{"compound": "L11 PtPd", "space_group": "R-3m", "system": "-2% biaxial strain in the (0001) plane", "method": "DFT (PBEsol)", "lattice constant a [Å]": 2.692, "lattice constant c [Å]": 13.82, "density [g/cm³]": 17.31, "mean distance to the nearest neighbour [Å]": 2.692, "shortest distance from Pt to its first shell of neighbours [Å]": 2.692, "longest distance from Pt to its first shell of neighbours [Å]": 2.779}
{"compound": "KVS2", "space_group": "R3m", "method": "SevenNet-0 (machine-learned potential)", "formation energy [eV per atom]": -1.01}
{"compound": "ordered Si0.5Ge0.5", "space_group": "P3m1", "method": "DFT (PBEsol)", "lattice constant a [Å]": 3.923, "lattice constant c [Å]": 12.86, "density [g/cm³]": 3.905, "mean distance to the nearest neighbour [Å]": 2.386, "shortest distance from Ge to its first shell of neighbours [Å]": 2.402, "longest distance from Ge to its first shell of neighbours [Å]": 2.469}
{"compound": "TiGe2O6", "space_group": "C222", "method": "rigid-ion Morse (force field)", "volume [Å³ per atom]": 17.8}
{"compound": "cubic BaTiO3", "method": "DFT (PBE)", "mean electronic relative permittivity": 6.783, "long-wavelength refractive index (mean over directions)": 2.604, "birefringence (extraordinary less ordinary index)": 0.000, "experiment": "refractive index = 2.42 (cubic, mean index); BaTiO3 (tetragonal perovskite, P4mm): electronic permittivity = 5.3 (single crystal, ellipsometry); BaTiO3 (tetragonal, P4mm): size of the birefringence = 0.073 (single crystal, 293 K, average of four crystals, optically negative)"}
{"compound": "wurtzite ZnS", "space_group": "P63mc", "method": "HSE06@PBE", "calculated smallest direct gap [eV]": 3.215, "experiment": "band gap = 3.91 eV (2H, 2 K, gap at Gamma)"}
{"compound": "MnFePt3Ni3", "space_group": "P-4m2", "system": "+1.5% (001) biaxial strain", "method": "DFT (r2SCAN)", "net magnetic moment [μB per atom]": 1.32}
{"compound": "LuPdIn", "space_group": "P-62m", "method": "PET-MAD-S 1.6 (machine-learned potential)", "volume [Å³ per atom]": 20.6}
{"compound": "In5SbSe9", "system": "sheet", "method": "DFT (PBEsol)", "remark": "doubtful", "mean electron effective mass [electron masses]": 0.27}
{"compound": "ordered In0.2Ga0.6Al0.2P", "space_group": "R3m", "method": "LAK", "calculated smallest direct gap [eV]": 2.029}
{"compound": "CuCo2AlO4", "space_group": "C2/m", "system": "+1.5% (001) biaxial strain", "method": "PET-OMAD-S (machine-learned potential)", "volume [Å³ per atom]": 9.9}
{"compound": "GeO2", "space_group": "I-4m2", "method": "HSEsol", "calculated smallest direct gap [eV]": 5.498, "experiment": "GeO2 (rutile, P42/mnm): band gap = 4.68 eV (10 K, optical absorption)"}
{"compound": "La2RuAlO6", "space_group": "I4/m", "method": "MACE-MPA-0 (machine-learned potential)", "lowest optical phonon at the zone centre (negative if imaginary) [cm⁻¹]": -96.39}
{"compound": "Ga3Al5N3As5", "space_group": "Cm", "system": "+1.5% (100) biaxial strain", "method": "PET-OMat-S (machine-learned potential)", "energy relative to the unstrained cell [meV/atom]": 3.603, "mean in-plane stress, positive in tension [GPa]": 1.972}
{"compound": "TiIr2Al", "space_group": "P4/mmm", "method": "RPBE", "volume [Å³ per atom]": 14.8}
{"compound": "AlPb", "space_group": "C2/m", "method": "PBE+D3", "density of states within about 0.2 eV of the Fermi level [states/eV per atom]": 0.439, "mean Fermi velocity [10⁵ m/s]": 11.19}